{"formula": "PtSn2", "sg": "P-3m1", "xc": "PBE", "density of states within about 0.2 eV of the Fermi level [states/eV per atom]": 0.454, "mean Fermi velocity [10⁵ m/s]": 9.527}
{"formula": "BaO6PbZr2", "sg": "I4mm", "case": "-0.5% uniaxial strain along [100]", "xc": "PBEsol", "remark": "doubtful", "electron effective mass [electron masses]": 0.58}
{"formula": "YScAlN3", "sg": "P3m1", "case": "+1.2% uniaxial strain along [1-100]", "xc": "HSE06", "theoretical smallest direct gap [eV]": 2.521}
{"formula": "Al2B2O7Sr", "sg": "R32", "expt.": "volume = 13.84 Å³/atom (diffraction)", "xc": "r2SCAN", "volume [Å³ per atom]": 14.0}
{"formula": "O13Ta6", "sg": "C2/m", "xc": "PBE", "density of states within about 0.4 eV of the Fermi level [states/eV per atom]": 0.275}
{"formula": "Ta3W2Al5", "sg": "P4/mmm", "xc": "WC", "formation energy [eV per atom]": -0.09}
{"formula": "Ag5PS4Cl2", "sg": "Amm2", "case": "+2.25% shear strain between [001] and [100]", "xc": "PBEsol", "remark": "without LO-TO splitting", "highest zone-center phonon [cm⁻¹]": 500}
{"formula": "Co3Pt2Mn2", "sg": "I4/mmm", "xc": "PBE", "density of states within about 0.2 eV of the Fermi level [states/eV per atom]": 1.283, "spin polarisation near the Fermi level [%]": -33.68, "largest spin moment on one atom [μB]": 1.734}
{"formula": "CoFeMnNi5", "sg": "Pmm2", "xc": "PET-OMat-S (machine-learned potential)", "bulk modulus [GPa]": 174}
{"formula": "ordered HgS0.5Te0.5", "sg": "P3m1", "xc": "PBEsol", "lowest optical phonon at the zone centre (negative if imaginary) [cm⁻¹]": 16.08}
{"formula": "ordered Sn0.5Ge0.5", "sg": "P6_3mc", "xc": "PET-MAD-S 1.6 (machine-learned potential)", "volume [Å³ per atom]": 29.1}
{"formula": "Ga3PSb2", "sg": "I-4m2", "xc": "PET-MAD-S 1.6 (machine-learned potential)", "formation energy [eV per atom]": -0.27}
{"formula": "kyanite (Al2O5Si)", "case": "+3% uniaxial strain along [001], other dimensions held", "xc": "PET-MAD-S 1.6 (machine-learned potential)", "energy relative to the unstrained cell [meV/atom]": 8.609, "uniaxial stress, positive in tension [GPa]": 9.822}
{"formula": "GeO7Sc2Si", "sg": "Cm", "case": "+2.4% biaxial strain in the (010) plane, other dimensions held", "xc": "PBEsol", "hole mass (harmonic mean over directions) [m_e]": 2.463}
{"formula": "AsMgPSi", "sg": "R3m", "case": "-1.5% biaxial strain in the (0001) plane", "xc": "PBEsol", "density of states within about 0.2 eV of the Fermi level [states/eV per atom]": 0.386, "mean Fermi velocity [10⁵ m/s]": 3.789, "energy relative to the unstrained cell [meV/atom]": 3.194, "mean in-plane stress, positive in tension [GPa]": -1.556}
{"formula": "C5Hf6", "sg": "C2/m", "xc": "PBEsol", "density of states within about 0.4 eV of the Fermi level [states/eV per atom]": 0.229}
{"formula": "α-MoSi2", "sg": "I4/mmm", "case": "+2% biaxial strain in the (110) plane", "xc": "PBE", "strain normal to the (110) plane [%]": -0.662}
{"formula": "FeO6RuSr2", "sg": "Fm-3m", "xc": "AM05", "remark": "doubtful", "volume [Å³ per atom]": 11.7}
{"formula": "CoPSe3", "sg": "R-3", "xc": "rev-vdW-DF2", "lattice constant a [Å]": 6.241, "lattice constant c [Å]": 17.64, "density [g/cm³]": 5.473, "mean distance to the nearest neighbour [Å]": 2.359}
{"formula": "InAlAsSb", "sg": "Pm", "xc": "PBE", "remark": "without LO-TO splitting", "highest zone-center phonon [cm⁻¹]": 320}
{"formula": "MoCrO6", "sg": "Amm2", "xc": "rev-vdW-DF2", "volume [Å³ per atom]": 14.0}
{"formula": "ordered Ga0.25Al0.75N", "sg": "C2/m", "case": "+2% biaxial strain in the (001) plane", "xc": "PBEsol", "hole mass (harmonic mean over directions) [m_e]": 0.480, "energy relative to the unstrained cell [meV/atom]": 9.585, "mean in-plane stress, positive in tension [GPa]": 7.493}
{"formula": "GaLu3O6", "sg": "R3", "xc": "MACE-MPA-0 (machine-learned potential)", "elastic constant C44 [GPa]": 70.15, "Poisson's ratio (Hill average)": 0.310, "longitudinal speed of sound in a polycrystal [km/s]": 5.242, "transverse speed of sound in a polycrystal [km/s]": 2.749, "elastic Debye temperature [K]": 392.8}
{"formula": "ordered Si0.5Ge0.25Sn0.25", "sg": "R3m", "xc": "PBE", "volume [Å³ per atom]": 24.8}
{"formula": "27R-SiC", "sg": "R3m", "case": "+1.6% uniaxial strain along [11-20], other dimensions held", "xc": "PET-MAD-S 1.6 (machine-learned potential)", "energy relative to the unstrained cell [meV/atom]": 3.669, "uniaxial stress, positive in tension [GPa]": 7.015}
{"formula": "Bi2CaMg2", "sg": "P-3m1", "case": "+1% uniaxial strain along [1-100]", "xc": "PBEsol+D3", "remark": "without LO-TO splitting", "highest zone-center phonon [cm⁻¹]": 236}
{"formula": "VFe", "sg": "Pm-3m", "case": "-1.5% biaxial strain in the (001) plane", "xc": "PET-OMat-S (machine-learned potential)", "energy relative to the unstrained cell [meV/atom]": 2.432, "mean in-plane stress, positive in tension [GPa]": -2.302}
{"formula": "C", "sg": "Fd-3m", "case": "+1% biaxial strain in the (111) plane, other dimensions held", "xc": "PET-OMat-S (machine-learned potential)", "lowest optical phonon at the zone centre (negative if imaginary) [cm⁻¹]": 1216}
{"formula": "GeIn2Na2S6", "sg": "Cc", "case": "+1.6% uniaxial strain along [001]", "expt.": "unstrained GeIn2Na2S6 (Cc): band gap = 3.17 eV (powder, 298 K, UV-vis diffuse reflectance)", "xc": "GLLB-SC", "theoretical band gap [eV]": 4.04}
{"formula": "CsF5FePd", "sg": "Imma", "xc": "PBE+U", "theoretical gap between filled and empty bands at the mesh's k-points, which can be wider than the band gap (0 if under 0.1 eV) [eV]": 0.80}
{"formula": "GeN4Si2Zn", "sg": "I-4", "xc": "PET-OMat-S (machine-learned potential)", "volume [Å³ per atom]": 11.5}
{"formula": "As4CZr4", "sg": "I4/mmm", "case": "-2.4% biaxial strain in the (001) plane", "xc": "PBEsol", "remark": "doubtful", "energy relative to the unstrained cell [meV/atom]": 10.08}